DFT results

Fe<sub>5</sub>Ni<sub>6</sub>Al (space group Immm) | PET-OMat-S (machine-learned potential) | atomic volume: 11.3 Å3/atom
Zr<sub>2</sub>PtIr<sub>3</sub>Si<sub>4</sub> (space group P-4m2) | AM05 | atomic volume: 15.6 Å3/atom
Rh2ZnPtBi8 (space group I4/mmm) | DFT (r2SCAN) | atomic volume: 26.1 Å3/atom
Ni<sub>6</sub>CuAgGa<sub>4</sub> (space group I4/mmm) | PET-MAD-S 1.6 (machine-learned potential) (remark: doubtful: it relaxed to a cell whose proportions differ from the given one's by over 8%) | atomic volume: 12.1 Å3/atom
Ti<sub>4</sub>NiAg (space group P4/mmm) | EAM (force field) | atomic volume: 16.7 Å3/atom
Ti4Se3S (space group C2) | GFN1-xTB (tight binding) | atomic volume: 17.8 Å3/atom
Fe<sub>3</sub>Se<sub>4</sub> (space group C2/m) | PET-OMat-S (machine-learned potential) | atomic volume: 16.5 Å3/atom; vs observed: volume = 17.70 Å³/atom (diffraction)
Co<sub>8</sub>BC<sub>3</sub> (space group C2/m), spins ferromagnetic | DFT (r2SCAN) (remark: doubtful) | atomic volume: 9.1 Å3/atom